Simulation summary

crystal, symmetry, expt., method, lattice constant a [Å], lattice constant b [Å], lattice constant c [Å], density [g/cm³], mean distance to the nearest neighbour [Å], shortest distance from Si to its first shell of neighbours [Å]
orthorhombic tridymite (SiO2), C2221, "a = 5.034, b = 8.755, c = 8.212 Å (diffraction, on the paper's own axes), density = 2.26 g/cm³ (α-tridymite, natural mineral)", DFT (PBE), 5.045, 8.924, 8.379, 2.116, 1.620, 1.616